Simulation summary

crystal & space group & functional & result & measured \\
\hline
NaBaAgSnS4 & I-4, No. 82 & mTASK & electron band mass 0.76 m_e & - \\
W3S5Se & P3m1, No. 156 & rVV10 & calculated Eg (direct) 1.204 eV & - \\
InB5P6 & R3, No. 146 & PET-OMat-S (machine-learned potential) & ΔHf -0.15 eV atom⁻¹ & - \\
tin diselenide & R-3m, No. 166 & rVV10 & volume 27.6 Å^3/atom & SnSe2 (P-3m1): volume = 25.64 Å³/atom (diffraction) \\